| compound | symmetry | system | expt. | theory | remark | result |
|---|---|---|---|---|---|---|
| KCsBr2 | R-3m, no. 166 | pressure: 1 GPa | - | BLYP+D3 | without LO-TO splitting | maximum zone-center phonon frequency (no LO-TO splitting) 129 cm⁻¹ |
| WC-type niobium mononitride | - | [11-20] axis strained uniaxially by -1% | unstrained NbN (P-6m2): volume = 10.44 Å³/atom (diffraction) | r²SCAN | - | volume 10.8 Å³/atom |
| SnTi2PbSrO8 | Cm, no. 8 | constrained to the SrCaTi2SnO8 lattice | - | r²SCAN | - | minimum optical phonon frequency ω_min at the Γ point (imaginary modes negative) 59.83 cm⁻¹ |
| Al3AsSb2 | I-4m2, no. 119 | [001] axis strained uniaxially by +3% | - | RS-DDH | - | calculated lowest direct band-gap energy E_dir 1.373 eV |
| WSi2C3 | Imm2, no. 44 | [001] axis strained uniaxially by +1.5% | - | HSE06 | - | volume 11.2 Å³/atom |
| MoLuO4Br | P-1, no. 2 | [001] axis strained uniaxially by -1.6% | - | GGA-PBEsol | without LO-TO splitting | maximum zone-center phonon frequency (no LO-TO splitting) 946 cm⁻¹ |
| RbKCd2As2 | P4mm | - | - | r²SCAN | doubtful | reciprocal of the direction-averaged inverse hole effective mass 0.477 m₀ |
| SbSeCl | C2/m, no. 12 | +3% equibiaxial strain in (100) | - | HSE06+D3 | - | a 12.71 Å; b-axis lattice constant 4.061 Å; c-axis length 8.870 Å; ρ_calc 4.461 g/cm³; mean distance to the closest neighbouring atom 2.660 Å; minimum first-shell distance around Se 2.592 Å |
| MoZrN2 | Amm2, no. 38 | - | - | r2SCAN+D3(BJ)+SOC | - | electronic DOS in a window of about ±0.2 eV centered on the Fermi energy 0.253 states/eV per atom |
| YPSe4 | P-1, no. 2 | pressure: 0.5 GPa | - | DD-PBE0 | - | calculated E_gap 2.09 eV |
| InKC2O6 | R-3, no. 148 | +1.6% biaxial strain parallel to (0001), zero out-of-plane strain | - | PET-MAD-S 1.6 (machine-learned potential) | - | strain energy E_s 3.416 meV atom⁻¹; average in-plane stress (σ_xx + σ_yy)/2 (tensile > 0) 2.508 GPa |
| Tl3FBr2 | Immm, no. 71 | - | - | r²SCAN | - | reciprocal of the direction-averaged inverse hole effective mass 0.533 m₀ |
| PtSn2Se6 | P-31m, no. 162 | +0.75% equibiaxial strain in (0001) | - | r2SCAN+rVV10 | - | volume 25.4 Å³/atom |
| TiHfCN | P-6m2, no. 187 | - | - | PET-MAD-S 1.6 (machine-learned potential) | - | minimum optical phonon frequency ω_min at the Γ point (imaginary modes negative) 82.27 cm⁻¹ |
| CsLiTeCl6 | P312 | at 8 GPa | - | GGA-PBEsol | - | minimum optical phonon frequency ω_min at the Γ point (imaginary modes negative) -60.58 cm⁻¹; average high-frequency dielectric constant 4.211; static refractive index n(0) averaged over directions 2.052; optical birefringence (extraordinary minus ordinary) -0.024 |
| MgGeTe2 | R-3m | - | - | r²SCAN | - | reciprocal of the direction-averaged inverse hole effective mass 0.873 m₀ |